## SnV4O12 [C2]
HSE results
atomic volume: 14.9 Å^3/atom

## CdCu2SiTe2Se2 [C2]
HSE results
calculated fundamental gap including spin–orbit effects: 1.24 eV

## CdCu2SiSeS3 [Cm]
the study of doping limits (r2SCAN, against HSE06's band edges) results
n-type doping limit below the CBM: 0.96 eV
E_pin(p-type) − E_VBM: 0.21 eV
max(n-type doping limit below CBM, p-type doping limit above VBM): 0.96 eV

## Sb2Te2S [Pnma]
r2SCAN+rVV10 results
calculated E_g: 0.44 eV

## Ta3TeI6Br [P3m1]
the study of doping limits (r2SCAN+rVV10, against HSE06's band edges) results
n-type doping limit below the CBM: 0.02 eV
E_pin(p-type) − E_VBM: -0.12 eV

## Sn4TiO10 [P-1]
an optimally tuned hybrid with spin-orbit coupling results
calculated E_g: 4.25 eV

## CNSOF5 [Pnma], (100) surface
r2SCAN+rVV10 results
surface energy: 0.16 J/m²

## PtTa8Ti7C16 [P-1], (30-2) surface plane
r²SCAN results
surface energy: 1.55 J/m²

## CeB2C [R-3m]
r²SCAN results
calculated E_g: 0.00 eV

## AgCu2GeTe4 [I-42m], (102) surface
r2SCAN+rVV10 results
E_vac − E_F: 5.12 eV

## CuPtS2 [C2/m]
r²SCAN results
shear modulus: 27 GPa
Young's modulus (Y): 71 GPa

## HfAg16Si7S24 [P1]
r2SCANh results
magnetic moment per atom: 0.00 μB/atom

## ZnLaSbO [P4/nmm]
r2SCAN+rVV10 results
particle elongation (Gibbs–Wulff construction): 1
particle flatness (Wulff model): 1.217
weighted surface energy of the Wulff shape: 0.73 J/m²
formation energy of a 5 nm nanoparticle: -1.830 eV atom⁻¹
particle sphericity from the Wulff construction: 0.87

## AlInN2 [P1], spin polarisation off
r²SCAN results
atomic volume: 12.8 Å^3/atom

## Be2ZnS3 [Fdd2]
r²SCAN results
density: 3.11 g cm⁻³
energy relative to the most stable decomposition products: 19 meV per atom
energy of cohesion: 4.11 eV atom⁻¹

## TaRuO4 [C2/m]
r²SCAN results
bulk modulus B: 226 GPa

## YNaTe4 [P4/nbm]
r2SCANh results
ΔH_f: -1.06 eV atom⁻¹

## Tl2O3 [Ia-3], no spin
r²SCAN results
atomic volume: 14.9 Å^3/atom
measured: Tl2O3 (Ia-3): volume 14.62 Å³/atom (diffraction)

## Y13Co2 [P-1]
r²SCAN results
magnetic moment per atom: 0.00 μB/atom

## BWO [Aea2], (110) surface plane
r²SCAN results
IP: 6.43 eV

## Fe14VGe [Cmmm]
r²SCAN results
atomic volume: 11.9 Å^3/atom

## β-magnesium silicide
r2SCAN+rVV10 results
particle elongation (Gibbs–Wulff construction): 1
particle flatness (Wulff model): 1
weighted surface energy of the Wulff shape: 0.766 J/m²
formation energy of a 5 nm nanoparticle: -0.057 eV atom⁻¹
particle sphericity from the Wulff construction: 0.85

## CrF3 [R-3c]
HSE results
calculated direct gap E_g^dir: 5.35 eV

## SnIn2ZnO6 [R3]
HSE results
calculated direct gap E_g^dir: 3.02 eV

## CoMgGe [P4/nmm]
r²SCAN results
ΔH_f: -0.21 eV atom⁻¹

## ScHf4N5 [R-3m]
GGA-PBEsol results
bulk modulus B: 268 GPa

## Al4BaO7 [Pnma]
r²SCAN results
ΔH_f: -3.29 eV atom⁻¹

## Hf3SiC [Cmcm]
r²SCAN results
ΔH_f: -0.87 eV atom⁻¹

## AlZr [Fm-3m]
r²SCAN results
atomic volume: 21.6 Å^3/atom

## chalcopyrite AlInAs2 [I-42d], (101) surface plane
r²SCAN results
surface energy: 0.91 J/m²

## dehydroxylated pyrophyllite (Al2Si4O11) [P-1], Ru interstitial defect
r2SCAN+rVV10, against HSE06's band edges results
deepest defect transition level, from the nearer of the VBM and CBM: 2.11 eV
E_C − E_D: 2.11 eV
acceptor CTL w.r.t. VBM: 4.01 eV

## Sn3La2 [P-1]
r²SCAN results
magnetic moment per atom: 0.00 μB/atom